Computed values

- Rh3Ru(10-10) surface (P63/mmc, no. 194), 9.3 Å thick film: DFT-r2SCAN average nearest-neighbor distance 2.620 angstrom, slab thickness between the outermost nuclei 7.531 angstrom, shortest interatomic distance d_min 2.594 angstrom
- Co3ZrSc2(110) surface (P4/mmm, no. 123), 8.8 Å thick film: DFT-PBEsol surface formation energy 1.82 J/m^2
- FeRuZrSc(110) surface (F-43m, no. 216), 6.7 Å thick film: DFT-r2SCAN magnetic moment per atom 0.43 μB per atom
- CdSrBaAs2 (Cmc21, no. 36): TM calculated lowest direct band-gap energy E_dir 0.701 eV
- Al2InBP4 (R3m, no. 160), neutral point defect V_B, supercell size: 32 atoms: DFT-r2SCAN average displacement of first-nearest-neighbor atoms away from the defect site -0.339 angstrom, largest displacement of a host atom 0.376 angstrom
- NiAs-type palladium monotelluride: DFT-r2SCAN cell volume per atom 21.7 Å³/atom [experimental value: volume 21.17 Å³/atom (diffraction)]
- Al3Cu3Pt4 (P3m1, no. 156): DFT-r2SCAN a 4.166 angstrom, unit-cell edge length c 10.25 angstrom
- ZnCsI3 (C2/m, no. 12): DFT-PBEsol (remark: without LO-TO splitting) highest-frequency Γ mode without LO–TO splitting 200 1/cm
- SrCa2Au (P4mm), (110) surface, 5.3 Å film: HSE12s+SOC average DOS within approximately ±0.2 eV of the Fermi level 0.747 states/eV per atom
- MnCrVTi(110) surface (F-43m, no. 216), 4.1 Å thick film: MACE-MPA-0 (machine-learned potential) surface formation energy 2.25 J/m^2
- CoV3 (Pm-3n, no. 223), point defect Pd_Co, substituted fraction x = 1/8: DFT-PBEsol substitution energy E_sub 0.32 eV
- CoTi2 (I4/mmm, no. 139): DFT-HSE06 calculated electronic band gap 0.00 eV [experimental value: CoTi2 (Fd-3m): band gap 0 eV (a metal, no gap)]
- InNiLi2(110) surface (F-43m, no. 216), 4.3 Å thick film: DFT-r2SCAN average DOS within approximately ±0.2 eV of the Fermi level 0.440 states/eV per atom
- Sr2Zn4AlGe3 (P-4m2), neutral Ge vacancy (4-fold site), 30-atom cell: DFT-PBEsol average DOS within approximately ±0.4 eV of the Fermi level 0.258 states/eV per atom
- Al2SiSe (I-42d), (110) surface, 10.1 Å film: DFT-PBEsol calculated lowest direct band-gap energy E_dir 0.614 eV
- Ti6ZrGe4 (R-3m, no. 166): DFT-PBEsol B_0 137 GPa
- stibnite Sb2S3 (Pnma), Pd substituting for Sb (5-fold site), 1 in 16: DFT-r2SCAN net spin magnetization integrated over the cell 1 μ_B, largest single-site spin moment (m_max) 0.342 μ_B
- CoPt2Cu2 (R3m), (11-20) surface, 6.7 Å film: DFT-HSE06 (remark: doubtful: it includes the strain energy of another functional's geometry) surface formation energy 1.77 J/m^2
- filled skutterudite LaRu4As12 (Im-3), Sn substituting for As, 1 in 24: DFT-PBEsol substitution energy E_sub 1.02 eV
- HfMoN (P4/nmm): DFT-r2SCAN a 3.178 angstrom, unit-cell edge length c 7.808 angstrom, ρ_calc 12.15 g/cm^3, average nearest-neighbor distance 2.233 angstrom, mean Hf–neighbor distance (5 nearest neighbors) 2.257 angstrom
- ThSrK2Se4 (P2/m, no. 10), point defect Ce_Th, substituted fraction x = 1/4: SevenNet-0 (machine-learned potential) substitution energy E_sub 0.49 eV
- Ti2Pt9In (P4/mmm), V substituting for Ti, 1 in 4: TM (remark: doubtful) net spin magnetization integrated over the cell 0.839 μ_B
- HP2-silicon disulfide, point defect Te_Si (site 2 of 3), substituted fraction x = 1/12: AM05 calculated largest gap near E_F 1.640 eV, calculated energy separation between the highest filled and lowest empty states 1.640 eV
- Si5C3Sn2 (Cm): DFT-PBEsol formation enthalpy 0.33 eV per atom